Simulation summary

CaF2-type CoSi2 (without spin polarization) was studied in r2SCAN, where its mean atomic volume equals 13 Å³ per atom. When CoSi2 (Fm-3m) is measured, the volume is 12.87 Å³/atom (diffraction). MnNi18O20 (I4/mmm, #139) was studied in r2SCAN+U, where its mean atomic volume equals 9 Å³ per atom. Within r2SCAN, CuCdAuSiSe2S2 (P21) is found to have a mean atomic volume of 22 Å³ per atom. Within r2SCAN, ZrHfC (Imma, #74) is found to have a mean atomic volume of 17 Å³ per atom. alpha-AgSbS2 (Cc) (no spin) was studied in r2SCAN, where its mean atomic volume equals 23 Å³ per atom. As measured, AgSbS2 (Cc) has a volume of 23.17 Å³/atom (diffraction). Hf2NiN2 (I4/mmm, #139) was studied in r2SCAN, where its mean atomic volume equals 12 Å³ per atom. Within vdW-DF3-opt2, SnHfTe4 (Cmc21, #36) is found to have a mean atomic volume of 31 Å³ per atom. Within r2SCAN+rVV10, PtCa3Sb2 (Pnma, #62) is found to have a mean atomic volume of 27 Å³ per atom. Within r2SCAN, SnAgYSb (P4/nmm, #129) is found to have a mean atomic volume of 24 Å³ per atom. La8Ir8O24C (P1, #1) (without spin polarization) was studied in r2SCAN, where its mean atomic volume equals 13 Å³ per atom. wolframite-type MoMgO4 (P2/c, #13) was studied in r2SCAN+U, where its mean atomic volume equals 11 Å³ per atom. Measurements on MoMgO4 (C2/m) find a volume of 13.23 Å³/atom (293 K, diffraction). Within r2SCAN, GaCo4Fe7 (P-1, #2) is found to have a mean atomic volume of 12 Å³ per atom. rock-salt WC was studied in r2SCAN, where its mean atomic volume equals 10 Å³ per atom. Experiment gives WC (P-6m2) a volume of 10.32 Å³/atom (diffraction). VSc3O6 (R-3, #148) was studied in r2SCAN, where its mean atomic volume equals 11 Å³ per atom. Within r2SCAN+rVV10, InLa3O6 (Ia-3, #206) is found to have a mean atomic volume of 17 Å³ per atom. Within r2SCAN, AuBiO2 (R-3m, #166) is found to have a mean atomic volume of 18 Å³ per atom. K2RuONCl5 (Pnma) was studied in r2SCAN+rVV10, where its mean atomic volume equals 23 Å³ per atom. When it is measured, the volume is 23.17 Å³/atom (100 K, diffraction). SnGa2HgAs4 (I-42m, #121) was studied in HSE06+D3, where its mean atomic volume equals 24 Å³ per atom. Within r2SCAN, PbCu2Tm2 (Cmmm, #65) is found to have a mean atomic volume of 21 Å³ per atom. Within r2SCAN+rVV10, BiLiGe3Te5 (R3m, #160) is found to have a mean atomic volume of 28 Å³ per atom. Ba3ScIr2O9 (P63/mmc) was studied in r2SCAN, where its mean atomic volume equals 14 Å³ per atom. NaTlS2O8 (C2/m, #12) was studied in r2SCAN+rVV10, where its mean atomic volume equals 13 Å³ per atom. Within r2SCAN, Mo3Nb4Ti (P4mm, #99) is found to have a mean atomic volume of 17 Å³ per atom. Within r2SCAN, Sc2Co3Si5 (C2/c) is found to have a mean atomic volume of 14 Å³ per atom. MoSc3N4 (P2/c, #13) was studied in r2SCANh, where its mean atomic volume equals 11 Å³ per atom. Within r2SCAN, ZnErGe (P63/mmc, #194) is found to have a mean atomic volume of 20 Å³ per atom. Within r2SCAN, Mg5In2 (Ibam) is found to have a mean atomic volume of 23 Å³ per atom. Within r2SCAN, ScPtCd (P-62m) is found to have a mean atomic volume of 19 Å³ per atom. Within r2SCAN, CdNa2SiO4 (I-42m, #121) is found to have a mean atomic volume of 14 Å³ per atom. TeF4 (P212121) was studied in r2SCAN, where its mean atomic volume equals 16 Å³ per atom. Measurements on it find a volume of 16.07 Å³/atom (diffraction). Within r2SCAN, FeTc2Ge5 (P-4n2, #118) is found to have a mean atomic volume of 15 Å³ per atom. Within r2SCAN+rVV10, CdEr2S4 spinel is found to have a mean atomic volume of 24 Å³ per atom. Experiment gives it a volume of 24.42 Å³/atom (diffraction).